Calculated properties

DFT-PBEsol predicts that Cs2HgF4 in I4/mmm (pressurized to 2 GPa) has a computed energy band gap of 1.8 eV. PET-OMat-S+D3(BJ) (machine-learned potential) predicts that Sr2InTaO6 in C2/m (+2% (100) biaxial strain) has a cell volume per atom of 14 Å3/atom. When unstrained Sr2InTaO6 (C2/m) is measured, the volume is 13.61 Å³/atom (diffraction). DFT-PBE predicts that ordered Cd0.25Zn0.75Se0.75Te0.25 in Pmm2 has a formation energy of -0.6 eV/atom. MACE-MPA-0+D3(BJ) (machine-learned potential) predicts that wurtzite zinc telluride ((0001)-plane biaxial strain: +1%, cell clamped out of plane) has a total energy per atom referenced to zero strain of 2.162 meV per atom and an average in-plane stress (tensile positive) of 1.181 GPa. PET-OMAD-S (machine-learned potential) predicts that Ta2MoVC4 in R-3m ((0001)-plane biaxial strain: +1.5%, cell clamped out of plane) has a total energy per atom referenced to zero strain of 9.863 meV per atom and an average in-plane stress (tensile positive) of 10.02 GPa. MACE-MPA-0 (machine-learned potential) gives ordered Sc0.5In0.5N in P-3m1 a lowest q = 0 optical phonon frequency ν_opt (minus sign if imaginary) of 71.02 cm-1. DFT-PBEsol gives Ta3CN2 in Amm2 (-3.6% biaxial strain in the (001) plane) a lattice parameter a of 2.808 Å, a lattice parameter b of 8.823 Å, a lattice parameter c of 5.320 Å, a crystallographic density D_x of 14.69 g/cc, a mean nearest-neighbor separation of 2.063 Å and a minimum distance from C to its nearest neighbors of 2.081 Å. PET-OMAD-S+D3(BJ) (machine-learned potential) predicts that ordered In0.75Ga0.25Se in Cm has a cell volume per atom of 26 Å3/atom. DFT-PBE gives MnCuInAl in P4mm a lattice parameter a of 2.976 Å, a lattice parameter c of 6.895 Å, a crystallographic density D_x of 7.077 g/cc and a mean nearest-neighbor separation of 2.652 Å. rev-vdW-DF2 gives SnWTe4 in P2/m (remark: without LO-TO splitting) a highest phonon wavenumber at q = 0 (without LO–TO splitting) of 169 cm-1. TPSS gives cubic Laves phase HfV2 a cell volume per atom of 16 Å3/atom. Experimentally, it has a volume of 16.54 Å³/atom (diffraction). DFT-PBE predicts that W2Ag in Fmmm (-1.5% uniaxial strain along [100]) has a lattice parameter a of 3.148 Å, a lattice parameter b of 4.451 Å, a lattice parameter c of 14.19 Å, a crystallographic density D_x of 15.88 g/cc, a mean nearest-neighbor separation of 2.720 Å and a minimum distance from W to its nearest neighbors of 2.716 Å. DFT-PBE predicts that an isolated sheet of BiInSTe2 (remark: doubtful) has an electron affinity χ of 4.5 eV. DFT-r2SCAN predicts that TiMoN2 in P-3m1 (remark: doubtful) has a ⟨v_F⟩ of 3.428 10⁵ m/s. PW91 gives ordered Hf0.5Zr0.5O2 in Cmmm (remark: doubtful: it includes the strain energy of another functional's geometry) a relative total energy (R-3m phase taken as zero) of -39.08 meV per atom. DFT-PBEsol predicts that SbNbO4 in P21/c (started as P-1) (remark: without LO-TO splitting) has a highest phonon wavenumber at q = 0 (without LO–TO splitting) of 860 cm-1. DFT-r2SCAN predicts that Tl3BiCl6 in Fm-3m has a directional harmonic mean hole mass ⟨1/m_h*⟩⁻¹ of 0.194 mₑ. MACE-MPA-0 (machine-learned potential) predicts that ordered Mg0.5Cd0.5SnO3 in R3 has a bulk modulus B of 134 GPa. DFT-PBE predicts that silver(I) selenide in I4/mmm (remark: without LO-TO splitting) has a highest phonon wavenumber at q = 0 (without LO–TO splitting) of 68 cm-1. PET-OMAD-S (machine-learned potential) predicts that ordered MgSe0.25Te0.75 in Cm has a cell volume per atom of 31 Å3/atom. revTPSS gives ordered AlP0.5As0.25Sb0.25 in Pmm2 (pressurized to 4 GPa) a computed energy band gap of 0.3 eV. DFT-r2SCAN gives β-quartz silicon dioxide a computed minimum direct band gap of 6.489 eV. As measured, SiO2 (P42/mnm) has an optical gap of 8.75 eV (single crystal, 290 K, optical absorption threshold). DFT-PBE gives ordered Ba0.5Ca0.5TiO3 in P4/mmm (+1.5% (110) biaxial strain) a cell volume per atom of 13 Å3/atom. PBE+D3(BJ) gives BaAgTeF in P4/nmm a cell volume per atom of 24 Å3/atom. WC predicts that an isolated sheet of ZrSnTe4 has a work function φ of 5.3 eV. RPBE gives C15 ZrZn2 in Fd-3m a VRH Poisson's ratio of 0.252, a longitudinal acoustic velocity (polycrystalline average) of 5.103 km s⁻¹, a transverse acoustic velocity v_T in polycrystalline form of 2.939 km s⁻¹ and a Debye temperature from elastic wave velocities of 375.9 K. Experimentally, it has a Debye temperature of 327 K (cubic Laves phase, MgCu2 type, polycrystal, calorimetric, at 0 K, zero field). PET-OMAD-S+D3(BJ) (machine-learned potential) predicts that KTaS3 in R3c (remark: doubtful; without LO-TO splitting) has a highest phonon wavenumber at q = 0 (without LO–TO splitting) of 506 cm-1. r²SCAN+rVV10 predicts that TiSiS4 in P-4m2 (remark: without LO-TO splitting) has a highest phonon wavenumber at q = 0 (without LO–TO splitting) of 613 cm-1. revTPSS predicts that Hf8C5 in R-3m (-2% (0001) biaxial strain) has a density of states within about 0.4 eV of the Fermi energy of 0.405 states/eV per atom. rev-vdW-DF2 gives hexagonal close-packed ruthenium metal (+1.5% (0001) biaxial strain) (remark: without LO-TO splitting) a highest phonon wavenumber at q = 0 (without LO–TO splitting) of 264 cm-1. PET-OMAD-S (machine-learned potential) predicts that LiAg3O2 in Ibam (+2.25% (001) biaxial strain) has a total energy per atom referenced to zero strain of 5.446 meV per atom and an average in-plane stress (tensile positive) of 2.781 GPa. SCAN gives ZrNbNO3 in P21 (remark: doubtful: it includes the strain energy of another functional's geometry) a formation energy of -2.8 eV/atom.